Calculated properties

tungsten rhenium osmium arsenide (WRe₁₆OsAs₄₂) (space group Cm), (1 1 0)-oriented surface by r2SCAN+rVV10 -> surface energy γ 1.1 J m-2
HgSb₂O₆ (space group P-31m) by HSE06 -> theoretical E_g 2.1 eV
indium selenide (In₂₅Se₂₄) (space group C2/m) by r2SCAN+rVV10 -> bulk modulus 20 GPa
2H-silicon carbide by HSE06 -> theoretical E_g 3.1 eV [lab value: band gap 3.3 eV (2H)]
LiZnSiPN₄(1 1 0) slab (space group I-4) by r2SCAN -> surface energy γ 2.6 J m-2
silver gold telluride (Ag₃AuTe₂) (space group I4₁32) by r2SCAN+rVV10 -> shear modulus of elasticity 13 GPa, Young's modulus (Y) 36 GPa
titanium niobium sulfide (TiNb₃S₆) (space group P6₃/mcm) by r2SCAN+rVV10 -> bulk modulus 103 GPa
Zr8C5 (space group R-3m) by r2SCAN -> bulk modulus 159 GPa
Al₂AsP(11-20) slab (space group P3m1) by r2SCAN -> surface energy γ 0.8 J m-2
tantalum nickel palladium telluride (TaNi₅PdTe₂) (space group C2/m) by r2SCAN -> E_form -0.3 eV atom⁻¹
rubidium silver vanadium telluride (Rb₂AgVTe₄) (space group Fddd), neutral Vac_Ag center by r2SCAN+rVV10 -> net moment change per monovacancy (ΔM_vac) 0.00 Bohr magnetons
tungsten beryllium boride (W₃BeB₃) (space group Cmcm), (1 1 3)-oriented surface by r2SCAN -> electron work function 4.8 eV
Hf₂O₃Te (space group Pca2₁) by r2SCAN+rVV10 -> E_form -3.1 eV atom⁻¹
titanium tungsten carbide (Ti₃W₁₀C₁₃) (space group P-6) by r2SCAN -> shear modulus of elasticity 219 GPa, Young's modulus (Y) 543 GPa
thorium cobalt antimonide (Th₃Co₃Sb₄) (space group I-43d) by r2SCAN+rVV10 -> cell volume per atom 22 A^3/atom [lab value: volume 21.93 Å³/atom (diffraction)]
Sc-Co-Bi compound ScCo₄Bi (space group F-43m) by r2SCAN -> magnetic moment 1.0 μB per atom
NiPd5 (space group Cmmm) by r2SCAN -> maximum magnetic moment on an individual atom 1.26 Bohr magnetons, saturation magnetisation μ_0M_s 0.37 T, spin polarization ratio at the Fermi energy (absolute value) 45 %
barium nitride (Ba₃N) (space group P6₃22) by r2SCAN -> magnetic moment 0.0 μB per atom
CsSc3O5 (space group Pmmm), no spin by r2SCAN+rVV10 -> cell volume per atom 15 A^3/atom
scandium chromium molybdenum oxide (Sc₄Cr₅MoO₂₄) (space group Cmm2) by r2SCAN+rVV10 -> formation energy with respect to competing phases 39 meV per atom
CuAl5TeS7 (space group P-3m1) by r2SCAN+rVV10 -> magnetic moment 0.0 μB per atom
SnGe₃(SeO₃)₈ (space group P2₁/c) by HSE06 -> theoretical E_g 5.1 eV
indium gallium antimonide (InGa₃Sb₄) (space group Pmn2₁), (2 1 0)-oriented surface by r2SCAN -> ionization potential 4.7 eV
Co-Ni compound CoNi₃ (space group I4/mmm) by r2SCAN -> cell volume per atom 11 A^3/atom